Simulation summary

When monoclinic Co3Ni2Si10 in C2/m, no. 12 is calculated with PET-OMat-S (machine-learned potential), the incompressibility is 157 GPa.
When monoclinic Sn2Si4C5Ge in Cm, no. 8 is calculated with DFT-PBEsol, the incompressibility is 153 GPa.
When antiperovskite Ti3InC is calculated with DFT-PBEsol, the incompressibility is 159 GPa.
We ran MACE-MPA-0 (machine-learned potential) on Li2ScSbS4 in C2/m and found that its incompressibility is 50 GPa.
When tetragonal Cu2HgBr4 in I-42m, no. 121 is calculated with PET-OMAD-S (machine-learned potential), the incompressibility is 17 GPa.
When orthorhombic Fe5Co4Ni in Cmmm, no. 65 is calculated with EAM (force field), the incompressibility is 175 GPa.
We ran PBE+D3(BJ) on CsCl-type cesium iodide and found that its incompressibility is 12 GPa. As measured, it has a bulk modulus of 12.6 GPa (295 K, average of room-temperature measurements in Landolt-Börnstein).
When tetragonal Sn2GeC in P-4m2, no. 115 is calculated with vdW-DF2, the incompressibility is 44 GPa.
We ran PET-OMat-S (machine-learned potential) on orthorhombic FeNi7 in Cmmm, no. 65 and found that its incompressibility is 183 GPa.
We ran PET-OMat-S (machine-learned potential) on orthorhombic RuAsP in Pmn21, no. 31 and found that its incompressibility is 162 GPa.
We ran SevenNet-0 (machine-learned potential) on rhombohedral Hf5AlSiC3 in R3m, no. 160 and found that its incompressibility is 160 GPa.
We ran PET-MAD-S 1.6 (machine-learned potential) on trigonal In2GaP3 in P3m1, no. 156 (on the lattice of In2GaAs3) and found that its incompressibility is 44 GPa.